DFT results

With r²SCAN, we obtain for ordered GeS₀.₅Se₀.₅ (R3̄m) (P = 2 GPa) an atomic volume of 20.1 A^3/atom. With EAM (force field), we obtain for CoPt₂Fe (R3̄m) a second-order elastic constant C44 of 50.82 GPa, a ν (Hill average) of 0.377, a polycrystalline longitudinal sound velocity of 4.237 km s⁻¹, a vt (polycrystal) of 1.880 km s⁻¹ and a ΘD (elastic) of 270.2 K. Calculations on Y2RhZn (P4/mmm) (-1.5% biaxial strain in the (001) plane) with GGA-PBE (remark: doubtful) yield an average Fermi velocity of 3.766 10⁵ m/s. With PET-OMat-S (machine-learned potential), we obtain for ordered HgS₀.₂₅Se₀.₇₅ (P3m1) a second-order elastic constant C44 of 13.15 GPa, a ν (Hill average) of 0.345, a polycrystalline longitudinal sound velocity of 2.897 km s⁻¹, a vt (polycrystal) of 1.409 km s⁻¹ and a ΘD (elastic) of 151.9 K. Calculations on Cu2GaAlS4 (I-4) (+2.25% biaxial strain in the (001) plane) with GGA-PBE yield an electron band mass of 0.17 m₀. With PBE+U, we obtain for EuHo2S4 (Pnma) an enthalpy of formation of -2.41 eV per atom. With SevenNet-l3i5 (machine-learned potential), we obtain for Fe₂Ni₃Ag₃ (P4mm) an enthalpy of formation of 0.17 eV per atom. With r²SCAN+D3(BJ)-ATM, we obtain for NaLaZr₂O₆ (Fm3̄m) a total energy with respect to the Amm2 structure of 98.26 meV/atom. With WC, we obtain for HfNb₃O₈ (Pmm2) (remark: doubtful) an electronic DOS in a window of about ±0.4 eV centered on the Fermi energy of 0.747 states/eV per atom. With PET-MAD-S 1.6 (machine-learned potential), we obtain for WMoO₅ (I4mm) a lowest optical-branch frequency at the BZ center (negative for an imaginary mode) of -201.4 1/cm. With PBE+U, we obtain for Gd2NiRuO6 (P21/c) a net magnetic moment μ of 0.00 μB/atom. Calculations on SbPbS₂ (P6₃/mmc) with GGA-PBEsol yield an atomic volume of 26.4 A^3/atom. Calculations on MoCrSe₆ (Pm) with LDA+U yield a calculated band-gap energy of 0.00 eV. Calculations on rutile (titanium(IV) oxide) with GGA-PBE yield a calculated minimum direct energy gap of 1.901 eV. In the lab, TiO2 (P42/mnm) shows a smallest direct gap of 3.2 eV (rutile). With GGA-PBEsol, we obtain for PtPdTe₄ (C2/m) (+1.6% (001) biaxial strain, out-of-plane dimension fixed) a ⟨dNN⟩ of 2.705 angstrom, a shortest Pd–neighbor distance in the first coordination shell of 2.706 angstrom and a first-shell Pd bond distance (max.) of 2.724 angstrom. With HSE06+D3(BJ), we obtain for a free-standing 2D crystal of BiTeCl (bismuth tellurium chloride) (εxx = +1.6%, other strain components zero, x ∥ shortest lattice vector) (remark: doubtful) a VBM depth below vacuum of 6.40 eV. Calculations on SnSi₅C₆ (P3m1) with HSE06@PBE yield a calculated minimum direct energy gap of 3.360 eV. With Stillinger-Weber (force field), we obtain for Cd3Hg3S5Se (Cm) a G_Hill of 30.77 GPa and a VRH-averaged elastic modulus E of 79.23 GPa. Calculations on MnPtSb (F-43m) with GGA-PBEsol yield an atomic volume of 19.3 A^3/atom. Experimentally, MnPtSb (F-43m) has a volume of 19.96 Å³/atom (diffraction). With r²SCAN, we obtain for In2AuSb (F-43m) (on the lattice of Li2AuSb) an electronic DOS in a window of about ±0.2 eV centered on the Fermi energy of 0.421 states/eV per atom and an average Fermi velocity of 9.673 10⁵ m/s. Calculations on SrSnNbTiO₆ (F4̄3m) ((001) biaxial strain, ε = -0.75%) with PET-OMAD-S (machine-learned potential) yield an atomic volume of 12.3 A^3/atom. With r²SCAN+rVV10, we obtain for In₄C₂Ge (R3m) an electronic DOS in a window of about ±0.2 eV centered on the Fermi energy of 0.282 states/eV per atom. Calculations on BaMg2Pb (P4/mmm) with r²SCAN yield a calculated band-gap energy of 0.00 eV. With GGA-PBEsol, we obtain for Ba₂HfZrO₆ (Fm3̄m) ((001) biaxial strain, ε = -3%) a calculated density of 7.650 g/cm³, a ⟨dNN⟩ of 2.205 angstrom, a shortest Ba–neighbor distance in the first coordination shell of 2.862 angstrom, a first-shell Ba bond distance (max.) of 2.932 angstrom and a lattice strain Δd/d0 of the (001) planes of 1.674 %.